Simulation summary

MGGAC gives CrCs4Te4 [I-42m, No. 121] a maximum atom-resolved spin moment of 2.628 μ_B. LDA gives B2Co3Ho [P6/mmm, No. 191] a maximum atom-resolved spin moment of 3.708 μ_B. In the lab, B2Co3Ho (phase not stated) shows an ordered moment of 5.08 μB (for Ho, 4.5 K, neutron diffraction). HSE06 predicts that Ca3F2Fe2O5 [I4/mmm, No. 139] has a maximum atom-resolved spin moment of 4.244 μ_B. r2SCAN gives BaTi2GaO6 [Cm] a maximum atom-resolved spin moment of 0.726 μ_B. LDA predicts that CaNiO [P42/mmc, No. 131] (constrained to the CaNiN lattice) has a maximum atom-resolved spin moment of 0.000 μ_B, a Hill-averaged Poisson ratio of 0.299, an isotropic aggregate VP of 6.399 km/s, a transverse sound velocity vt of the polycrystalline aggregate of 3.429 km/s and a Debye temperature (elastic) of 473.8 K. PBEsol gives F6PtRu [P312, No. 149] (constrained to the NiRuF6 lattice) a maximum atom-resolved spin moment of 0.121 μ_B. PBEsol+SOC gives Cl3Pu [P63/mmc, No. 194] a maximum atom-resolved spin moment of 4.697 μ_B and a magnitude of the largest atomic orbital magnetic moment of 2.789 μ_B. PBEsol predicts that Ni3Rh2 [Immm, No. 71] (under biaxial strain of -1.5% in the (001) plane) (remark: doubtful) has a maximum atom-resolved spin moment of 0.327 μ_B. LDA gives CaCoO8S2 [C2/m, No. 12] (magnetic ordering: 120° spiral) a maximum atom-resolved spin moment of 2.497 μ_B and an energy relative to the state initialized with parallel spins of 15.77 meV per Co atom. PBEsol+SOC predicts that Ni3O6Pt [R3, No. 146] (remark: not the ground state) has a maximum atom-resolved spin moment of 1.349 μ_B and a magnitude of the largest atomic orbital magnetic moment of 0.095 μ_B. PBE+U predicts that Fe3CoCr8O16 [P-4m2] has a maximum atom-resolved spin moment of 3.700 μ_B. HSE06 gives C12H20CoN2O12 [C2/m] (at 0.5 GPa) a maximum atom-resolved spin moment of 2.767 μ_B. v2-sregTM predicts that Cs2NaMnH6 [P-3m1] (+1.5% biaxial strain in the (0001) plane) has a maximum atom-resolved spin moment of 1.999 μ_B. LDA predicts that Fe2P2O7 [C2/m] (+1% uniaxial strain along [010]) has a maximum atom-resolved spin moment of 3.592 μ_B, a strain energy of 0.315 meV per atom and an axial stress under uniaxial loading (tensile positive) of 0.896 GPa. PBEsol+U predicts that a 2D form of NpO5S (+1.2% in-plane biaxial strain) has a maximum atom-resolved spin moment of 0.783 μ_B. r2SCAN predicts that Ir3WO8 [Immm] has a maximum atom-resolved spin moment of 0.358 μ_B. HISS predicts that TaVTi2Se8 [P-1] (on the lattice of TaVSn2Se8) has a maximum atom-resolved spin moment of 1.968 μ_B. rMS-RPBEl predicts that Ba2MnO3 [P-3m1, No. 164] has a maximum atom-resolved spin moment of 4.546 μ_B. PBEsol+U gives CsF6U [R-3, No. 148] a maximum atom-resolved spin moment of 1.092 μ_B. WC gives Cu2MnSiS3Se [Cm] a maximum atom-resolved spin moment of 4.110 μ_B. r2SCAN predicts that Cl2Cr [Cmc21, No. 36] (remark: not the ground state) has a maximum atom-resolved spin moment of 3.498 μ_B. In experiments on Cl2Cr (distorted rutile, Pnnm), the ordered moment is 3.86 μB (for Cr). rev-vdW-DF2+U+SOC predicts that Br2OPu2S [P-4m2, No. 115] has a maximum atom-resolved spin moment of 4.747 μ_B and a magnitude of the largest atomic orbital magnetic moment of 3.124 μ_B. WC predicts that CrLiS2 [P-3m1, No. 164] (constrained to the LiCrSe2 lattice) has a maximum atom-resolved spin moment of 2.777 μ_B, a magnetocrystalline anisotropy energy E_MCA (positive favors an easy axis) of 0.012 meV per atom, a magnetocrystalline anisotropy energy density (positive for an easy axis) of 0.110 MJ/m³ and an orbital magnetic moment of the most magnetic element of -0.031 μ_B. As measured, unstrained CrLiS2 (P-3m1) has an ordered moment of 2.26 μB (for Cr, powder neutron diffraction). SCAN+rVV10 predicts that FeGaO3 [P63/mmc, No. 194] has a maximum atom-resolved spin moment of 4.178 μ_B. Experimentally, FeGaO3 (Pna21) has an ordered moment of 3.9 μB (for Fe, Fe1 site).